## Ni6Si6Zr (P6/mmm), +1.5% axial strain along [0001] at fixed cross-section
LDA results
density of electronic states g(E) within roughly 0.4 eV on either side of the Fermi level: 0.586 states/eV per atom

## SnTa (P-6m2)
PBEsol results
density of electronic states g(E) within roughly 0.4 eV on either side of the Fermi level: 1.169 states/eV per atom

## CTi2 (Fd-3m), -0.8% equibiaxial strain in (110)
LDA results
density of electronic states g(E) within roughly 0.4 eV on either side of the Fermi level: 0.532 states/eV per atom

## MoNbS3Se (P3m1), P = 1.5 GPa
GFN1-xTB (tight binding) results
density of electronic states g(E) within roughly 0.4 eV on either side of the Fermi level: 0.510 states/eV per atom

## Mo9PtRuCu (P4mm)
PW91 results
density of electronic states g(E) within roughly 0.4 eV on either side of the Fermi level: 0.863 states/eV per atom

## GeBiTe2 (R-3m)
PW91 results
density of electronic states g(E) within roughly 0.4 eV on either side of the Fermi level: 0.452 states/eV per atom

## MoS9W2 (Cmmm)
AM05 results
density of electronic states g(E) within roughly 0.4 eV on either side of the Fermi level: 0.613 states/eV per atom

## brunogeierite (Fe2GeO4)
AM05 results
density of electronic states g(E) within roughly 0.4 eV on either side of the Fermi level: 0.485 states/eV per atom
degree of spin polarisation around E_F: -98.76 %
maximum atom-resolved spin moment: 3.599 Bohr magnetons
expt.: ordered moment = 4.05 μB (for Fe, the largest amplitude of a modulated moment, at 1.8 K, by neutron diffraction, on a powder)

## HfPb3S9Sn2 (Cmmm)
PBEsol results
remark: doubtful
density of electronic states g(E) within roughly 0.4 eV on either side of the Fermi level: 0.282 states/eV per atom

## HfZr3Si4 (Pmma)
PBE results
density of electronic states g(E) within roughly 0.4 eV on either side of the Fermi level: 0.489 states/eV per atom

## LiMn4O8 (R-3m)
MS2 results
remark: doubtful
density of electronic states g(E) within roughly 0.4 eV on either side of the Fermi level: 0.227 states/eV per atom
degree of spin polarisation around E_F: -100 %

## Co3NiRuSi10 (Imm2), +1% equibiaxial strain in (001)
r2SCAN results
density of electronic states g(E) within roughly 0.4 eV on either side of the Fermi level: 0.339 states/eV per atom
strain energy: 2.233 meV per atom
average in-plane stress (tensile positive): 2.692 GPa

## FePd (R-3m), antiferromagnetic order between adjacent (0001) planes
r2SCAN results
density of electronic states g(E) within roughly 0.4 eV on either side of the Fermi level: 0.890 states/eV per atom
maximum atom-resolved spin moment: 3.129 Bohr magnetons
expt.: FePd (CuAuI type, P4/mmm): ordered moment = 2.85 μB (for Fe)

## C6Nb5 (P6_3/mcm)
rev-vdW-DF2 results
density of electronic states g(E) within roughly 0.4 eV on either side of the Fermi level: 0.321 states/eV per atom

## NbWMo2S8 (Pmm2), at 6 GPa
PBE+D3(BJ) results
remark: doubtful
density of electronic states g(E) within roughly 0.4 eV on either side of the Fermi level: 0.234 states/eV per atom

## FeMnNiPt (Pmmm)
LDA results
density of electronic states g(E) within roughly 0.4 eV on either side of the Fermi level: 1.122 states/eV per atom
maximum atom-resolved spin moment: 2.682 Bohr magnetons

## C6NbTa4Ti (P3m1), +2.4% axial strain along [0001] at fixed cross-section
PBEsol results
density of electronic states g(E) within roughly 0.4 eV on either side of the Fermi level: 0.323 states/eV per atom
strain energy: 10.64 meV per atom
applied uniaxial stress (σ > 0 for tension): 12.88 GPa

## Sn (Pm-3m)
r2SCAN results
density of electronic states g(E) within roughly 0.4 eV on either side of the Fermi level: 0.531 states/eV per atom

## CoNi4Si10 (I4/mmm), +1% equibiaxial strain in (001)
PBE results
density of electronic states g(E) within roughly 0.4 eV on either side of the Fermi level: 0.252 states/eV per atom
strain energy: 1.043 meV per atom
average in-plane stress (tensile positive): 1.463 GPa

## HfS8Sn3 (P4/mmm), P = 5 GPa
r2SCAN results
density of electronic states g(E) within roughly 0.4 eV on either side of the Fermi level: 0.557 states/eV per atom

## WMo7N8 (Cm)
revPBE results
density of electronic states g(E) within roughly 0.4 eV on either side of the Fermi level: 0.405 states/eV per atom

## CN2NbTaV (Amm2), +1.5% equibiaxial strain in (010)
r2SCAN results
density of electronic states g(E) within roughly 0.4 eV on either side of the Fermi level: 0.284 states/eV per atom
strain energy: 8.407 meV per atom
average in-plane stress (tensile positive): 8.344 GPa

## InAgS (Pmmm), at 15 GPa
r2SCAN results
density of electronic states g(E) within roughly 0.4 eV on either side of the Fermi level: 0.303 states/eV per atom

## AlC4SiW6 (P-6m2)
r2SCAN results
density of electronic states g(E) within roughly 0.4 eV on either side of the Fermi level: 0.586 states/eV per atom

## La3YFe4O12 (Im-3m), on the lattice of La3YAl4O12
PBEsol results
density of electronic states g(E) within roughly 0.4 eV on either side of the Fermi level: 0.487 states/eV per atom
degree of spin polarisation around E_F: -67.20 %
maximum atom-resolved spin moment: 2.233 Bohr magnetons

## N3Nb2Ta (P-62m)
r2SCAN results
density of electronic states g(E) within roughly 0.4 eV on either side of the Fermi level: 0.174 states/eV per atom

## C2NbTa (R-3m)
PBE results
density of electronic states g(E) within roughly 0.4 eV on either side of the Fermi level: 0.334 states/eV per atom
energy difference ΔE with respect to the P3m1 ordered configuration: -1.511 meV per atom

## PdFe3 (C2/m)
PW91 results
remark: not the ground state
density of electronic states g(E) within roughly 0.4 eV on either side of the Fermi level: 1.458 states/eV per atom
maximum atom-resolved spin moment: 2.307 Bohr magnetons

## GeRu5Si2 (P2/m), -3% equibiaxial strain in (100)
RPBE results
remark: doubtful: the average over energy may be far from the value at the Fermi level itself, and can even change the other way
density of electronic states g(E) within roughly 0.4 eV on either side of the Fermi level: 0.727 states/eV per atom

## Mo2Te8TiW (Pm)
PBE+D3(BJ) results
density of electronic states g(E) within roughly 0.4 eV on either side of the Fermi level: 0.433 states/eV per atom

## CaFeO2 (Cmmm)
PBE results
remark: not the ground state; doubtful
density of electronic states g(E) within roughly 0.4 eV on either side of the Fermi level: 0.788 states/eV per atom

## calcite-type CFeO3, spin-polarized, FM
rVV10 results
density of electronic states g(E) within roughly 0.4 eV on either side of the Fermi level: 0.577 states/eV per atom
degree of spin polarisation around E_F: -99.76 %
maximum atom-resolved spin moment: 3.364 Bohr magnetons
expt.: CFeO3 (calcite type, R-3c): ordered moment = 5 μB (for Fe, neutron diffraction)